{"compound": "Ti2AuGa5", "space_group": "P4/mmm", "system": "(112) surface", "method": "RPBE", "DFT-RPBE adsorption energy E_ads of H [eV]": 0.04}
{"compound": "tetragonal O4 Pb1 Se1", "space_group": "I4₁/a", "method": "r²SCAN", "mean atomic volume [Å3/atom]": 14, "measured": "O4 Pb1 Se1 (Pnma): volume = 14.37 Å³/atom (diffraction)"}
{"compound": "trigonal N2 Na1 Sc6", "space_group": "P3̄m1", "method": "r²SCAN", "remark": "the magnetic order is undecided", "maximum local moment m_max [μB]": 0.42, "μ_0M_s [T]": 0.00, "magnitude of the spin polarization at the Fermi level [%]": 0.00, "lowest energy among non-FM spin configurations, referenced to FM [meV per magnetic atom]": -1}
{"compound": "rhombohedral H1 N1 O1 Sn1", "space_group": "R3m", "system": "(112̄0) slab", "method": "r2SCAN+rVV10", "VBM depth below vacuum [eV]": 6.1}